DFT results

BaCu2GeS4 (space group #152); BEEF-vdW; theoretical largest gap near EF: 1.222 eV; theoretical energy of the lowest unoccupied state relative to the highest occupied state: 1.222 eV [expt.: band gap = 2.49 eV (UV-vis diffuse reflectance)]
K2TaNbO6 (space group #44), neutral O vacancy (site 1 of 3), 30-atom cell; DSH (remark: doubtful: the moment doesn't fit the electron count, so bands are partly filled on this k-mesh); theoretical largest gap near EF: 3.292 eV; theoretical energy of the lowest unoccupied state relative to the highest occupied state: 0.000 eV; net spin magnetisation per cell: 1.75 μ_B; largest local spin magnetic moment μ_spin: 0.182 μ_B [expt.: undoped KTa0.5Nb0.5O3 (alloy): band gap = 3.6 eV]
cadmium stannate (Cd2SnO4) (space group #55), substitutional Y impurity at the Cd site, 1 in 8; TM; theoretical largest gap near EF: 0.753 eV; theoretical energy of the lowest unoccupied state relative to the highest occupied state: 0.000 eV
MnNiF6 (space group #148), neutral Ni vacancy, 32-atom cell; DFT-r2SCAN; theoretical largest gap near EF: 2.069 eV; theoretical energy of the lowest unoccupied state relative to the highest occupied state: 0.000 eV
ordered Rb0.2Na0.8I (space group #12), neutral I vacancy (next to 4 Na and 2 Rb), 30-atom cell; PBE0; theoretical largest gap near EF: 3.361 eV; theoretical energy of the lowest unoccupied state relative to the highest occupied state: 1.111 eV; net spin magnetisation per cell: 1 μ_B; largest local spin magnetic moment μ_spin: 0.037 μ_B
YSc2InN4 (space group Cmmm), Cd substituting for In, 1 in 6; DFT-HSE06; theoretical largest gap near EF: 0.949 eV; theoretical energy of the lowest unoccupied state relative to the highest occupied state: 0.000 eV; net spin magnetisation per cell: 1 μ_B; largest local spin magnetic moment μ_spin: 0.159 μ_B
LiSr3TaO6 (space group #167), neutral Ta-on-Li antisite, 44-atom cell; DFT-HSE06; theoretical largest gap near EF: 3.420 eV; theoretical energy of the lowest unoccupied state relative to the highest occupied state: 1.114 eV; net spin magnetisation per cell: 2 μ_B; largest local spin magnetic moment μ_spin: 0.678 μ_B
In6Ga4Al2GeSb11 (space group #42); r2SCAN+D3(BJ); theoretical largest gap near EF: 0.230 eV; theoretical energy of the lowest unoccupied state relative to the highest occupied state: 0.000 eV
CaB2H8 (space group #84), substitutional Ge impurity at the B site, 1 in 8; DFT-HSE06; theoretical largest gap near EF: 3.807 eV; theoretical energy of the lowest unoccupied state relative to the highest occupied state: 1.533 eV; net spin magnetisation per cell: 1 μ_B; largest local spin magnetic moment μ_spin: 0.128 μ_B
Cd3ZnS3Se (space group #8), substitutional Ga impurity at the Zn site, 1 in 4; DFT-HSE06; theoretical largest gap near EF: 1.514 eV; theoretical energy of the lowest unoccupied state relative to the highest occupied state: 0.000 eV
Rb2LiVS4 (space group #70), substitutional Ti impurity at the vanadium site, 1 in 4; DFT-HSE06 (remark: doubtful: the k-mesh, or the interpolation on it, may be too coarse); theoretical largest gap near EF: 2.517 eV; net spin magnetisation per cell: 0.000 μ_B; largest local spin magnetic moment μ_spin: 0.006 μ_B
Mg3V2O8 (space group Cmce), Ca substituting for Mg (site 2 of 2), 1 in 6; DFT-PBEsol; theoretical largest gap near EF: 3.349 eV; theoretical energy of the lowest unoccupied state relative to the highest occupied state: 3.349 eV [expt.: undoped Mg3V2O8 (Cmce): optical gap = 3.85 eV (fundamental absorption boundary, optical absorption)]
RbK3Na2As2 (space group #156); HISS; theoretical largest gap near EF: 0.961 eV; theoretical energy of the lowest unoccupied state relative to the highest occupied state: 0.961 eV
TaPtAl (space group #216), neutral Al-on-Pt antisite, 24-atom cell; rSCAN; theoretical largest gap near EF: 0.397 eV; theoretical energy of the lowest unoccupied state relative to the highest occupied state: 0.000 eV
CuNO3 (space group R-3c); mBJ; theoretical largest gap near EF: 0.446 eV; theoretical energy of the lowest unoccupied state relative to the highest occupied state: 0.446 eV
B5P2AsSb2 (space group #5); DFT-HSE06; theoretical largest gap near EF: 1.682 eV; theoretical energy of the lowest unoccupied state relative to the highest occupied state: 1.682 eV
wurtzite-kesterite copper zinc silicon sulfide, substitutional Ag impurity at the Cu site (site 2 of 2), 1 in 8; N12; theoretical largest gap near EF: 2.011 eV; theoretical energy of the lowest unoccupied state relative to the highest occupied state: 2.011 eV [expt.: undoped Cu2ZnSiS4 (wurtz-stannite, Pmn21): band gap = 2.97 eV (300 K, indirect)]
CsSiP2O7F (space group #4), substitutional Ge impurity at the P site (site 2 of 2), 1 in 8; DFT-r2SCAN; theoretical largest gap near EF: 5.370 eV; theoretical energy of the lowest unoccupied state relative to the highest occupied state: 0.375 eV
Fr2KYBr6 (space group #225), neutral Y-on-K antisite, 40-atom cell; DD-r2SCANH; theoretical largest gap near EF: 5.054 eV; net spin magnetisation per cell: 2 μ_B; largest local spin magnetic moment μ_spin: 0.783 μ_B
Mg2InVO6 (space group #146); r2SCAN+SOC; theoretical largest gap near EF: 2.180 eV; theoretical energy of the lowest unoccupied state relative to the highest occupied state: 2.180 eV
CdZn3S3Se (space group #38); RS-DDH; theoretical largest gap near EF: 2.334 eV; theoretical energy of the lowest unoccupied state relative to the highest occupied state: 2.334 eV
CaSc2MoO6 (space group #146), neutral Sc-on-Mo antisite, 40-atom cell; DFT-PBEsol; theoretical largest gap near EF: 2.409 eV; theoretical energy of the lowest unoccupied state relative to the highest occupied state: 0.000 eV
chalcopyrite copper aluminum disulfide (space group #122), substitutional Ni impurity at the Al site, 1 in 8; DFT-PBEsol (remark: doubtful: the moment doesn't fit the electron count, so bands are partly filled on this k-mesh); theoretical largest gap near EF: 1.311 eV; theoretical energy of the lowest unoccupied state relative to the highest occupied state: 0.000 eV [expt.: undoped CuAlS2 (chalcopyrite, I-42d): band gap = 3.5 eV (298 K)]
Hf4S3Se4Te (space group Pm), neutral Se-on-S antisite (site 3 of 3), 24-atom cell; HSE06+D3(BJ); theoretical largest gap near EF: 0.448 eV; theoretical energy of the lowest unoccupied state relative to the highest occupied state: 0.448 eV